First-principles data

HSE06 predicts that MgBeSn2P4 (I-4) has a calculated band gap of 1.90 eV.
HSE06 gives TaLa₂NaO₆ (P2₁/c, no. 14) a calculated band gap of 5.70 eV.
HSE06 predicts that Si2Te3 (P-31m) has a calculated band gap of 0.00 eV. When Si2Te3 (hexagonal, P-31c) is measured, the band gap is 1.89 eV.
r2SCANh gives alpha-PbO2-type tin dioxide a calculated band gap of 3.09 eV. As measured, SnO2 (Pbcn) has a band gap of 3.74 eV (film, optical transmission).